compound & symmetry & system & functional & calculated band gap [eV] & experiment \\
\hline
tetragonal lead hafnium oxide & #99 & at p = 4 GPa & PBEsol0 & 3.90 & PbHfO3 (perovskite, Pbam) at ambient pressure: band gap = 3.4 eV (optical measurement) \\
orthorhombic MgZn2SeTe2 & #44 & -2.4% biaxial strain parallel to (001), zero out-of-plane strain & PBE+D3(BJ) & 1.60 & - \\